Computed values

## ordered In0.5Ga0.5As (space group P1)
PBEsol results
lattice parameter along the a axis: 4.154 angstrom
length of lattice vector b: 7.222 angstrom
c lattice constant: 10.99 angstrom

## MgPbO2 (space group P4mm), 2D sheet, 1 layer
LDA results
remark: doubtful
valence band maximum below the vacuum level: 4.3 eV

## θ-Al2O3, (100) face, 17.4 Å film
r2SCAN results
E_vac − E_CBM: 1.9 eV
observed: Al2O3 (amorphous): electron affinity = 3 eV

## CoNi2Si6 (space group Immm), (110) face, 9.3 Å film
PBEsol results
surface energy per unit area: 1.4 J/m²

## PtCo2Ni (space group P3m1)
PBE results
average DOS within approximately ±0.4 eV of the Fermi level: 0.964 states/eV per atom
spin polarization ratio near the Fermi energy: -57.68 %
largest local magnetic moment (spin contribution): 1.804 μB

## Ge2Si9C (space group P3m1)
PBEsol results
calculated gap between the highest occupied and lowest unoccupied levels: 0.000 eV

## KFeS2 (space group C2/c), Sb substitutional on S, 1 in 16
PBE0 results
remark: doubtful
total magnetization of the cell: 1 μB

## MgO, (001) face, 10.5 Å film
SCAN results
valence band maximum below the vacuum level: 5.5 eV
observed: MgO (Fm-3m): ionisation energy = 6.7 eV (MIES)

## pyrite-type RuTe2
PBEsol results
cell volume per atom: 22 Å3/atom
observed: volume = 21.75 Å³/atom (diffraction)

## 2H-TaS2 (space group P6_3/mmc), 2D sheet, 4 layers
WC results
average DOS within approximately ±0.2 eV of the Fermi level: 0.748 states/eV per atom

## Si7CGe6 (space group Cm), Ga substitutional on Si (site 3 of 7), 14.3% Ga
PBE results
average DOS within approximately ±0.4 eV of the Fermi level: 0.164 states/eV per atom

## GaAl2As3 (space group I-4m2), (100) face, 4.0 Å film
HSE06@PBE results
calculated minimum direct band gap: 2.543 eV

## VCo3 (space group I4/mmm)
rev-vdW-DF2 results
calculated bandgap: 0.0 eV

## PtSe2, 2D sheet
r2SCAN results
valence band maximum below the vacuum level: 6.0 eV

## ordered AlP0.5As0.5 (space group Pmn2_1)
PBEsol results
remark: doubtful
static k value: 11

## ordered Hg0.5Zn0.5Te (space group R3m), (11-20) face, 4.4 Å film
r²SCAN+D4 results
E_vac − E_CBM: 3.5 eV